DFT results

Calculations on neutral carbon at an interstitial site in Ba4AgGe (space group C2/c) (24-site supercell) with PBEsol yield a maximum change in position of a host atom of 0.649 Å.
Calculations on molybdenum on the platinum site in Pt2Al3 (space group P-3m1) (1 in every 18 substituted) with optB88-vdW yield an electronic density of states near the Fermi level (within about 0.4 eV) of 0.282 states/eV per atom.
With DD-RSH-CAM, we obtain for Sr2SnO4 (space group Cmce) a calculated widest DOS gap near the Fermi level E_F of 6.211 eV and a calculated HOMO-LUMO energy gap ΔE_HL of 6.211 eV. In experiments on it, the optical gap is 4.6 eV (roughly, at an unstated temperature, by optical absorption).
With r2SCAN, we obtain for palladium on the rhodium site in K4RhO5 (space group I4) (1 in every 4 substituted) a max. atomic spin moment m_s of 1.256 μ_B.
With PBEsol, we obtain for chlorine on the tellurium site (site 1 of 2) in Sc8SiAs3Te4 (space group R-3m) (1 in every 8 substituted) an electronic density of states near the Fermi level (within about 0.4 eV) of 0.422 states/eV per atom.
With r2SCAN, we obtain for a neutral vacant sulfur site (next to 2 Mo and 1 Ti) in a sheet of TiMoReS6 (27-site supercell) an electronic density of states near the Fermi level (within about 0.4 eV) of 0.229 states/eV per atom.
With r2SCAN, we obtain for manganese on the silicon site (next to 3 Ge and 1 Si) in ordered Si0.5Ge0.5 (space group Cm) (1 in every 18 substituted) an energy of substitution of 1.60 eV.
Calculations on BaBi2B2O7 (space group R32) with DD-RSH-CAM yield a calculated band gap of 4.69 eV.